Simulation summary

We ran r²SCAN on Cs2Ni2Si2O7 (P-31m, no. 162) and found that its largest local spin magnetic moment μ_spin is 1.720 Bohr magnetons.
We ran r²SCAN on CuMnHf2F11 (C2/m, no. 12) and found that its largest local spin magnetic moment μ_spin is 4.650 Bohr magnetons.
We ran PBE+U on NiZrNb2O8 (P2, no. 3) and found that its largest local spin magnetic moment μ_spin is 1.800 Bohr magnetons.
We ran PBE+U on Eu4Au7Sn9 (P-4m2, no. 115) and found that its largest local spin magnetic moment μ_spin is 6.750 Bohr magnetons.
When β-MnO2 (P42/mnm) is calculated with PBE+D3(BJ) (remark: not the ground state), the largest local spin magnetic moment μ_spin is 2.702 Bohr magnetons and the relative total energy (Pnma phase taken as zero) is 1.29 meV/atom. As measured, it has an ordered moment of 2.34 μB (for Mn).
We ran GGA-PBEsol on BaMnWHfO6 (F-43m) and found that its largest local spin magnetic moment μ_spin is 3.691 Bohr magnetons.
When TiMo2ReS8 (P3m1, no. 156) (+2% biaxial strain in the (0001) plane) is calculated with PBE+D3(BJ), the largest local spin magnetic moment μ_spin is 0.414 Bohr magnetons, the total energy per atom referenced to zero strain is 9.629 meV/atom and the average of the two in-plane principal stresses (tension taken as positive) is 4.400 GPa.
We ran GGA-PBE on Cr2NiCAs (Amm2, no. 38) and found that its largest local spin magnetic moment μ_spin is 1.240 Bohr magnetons.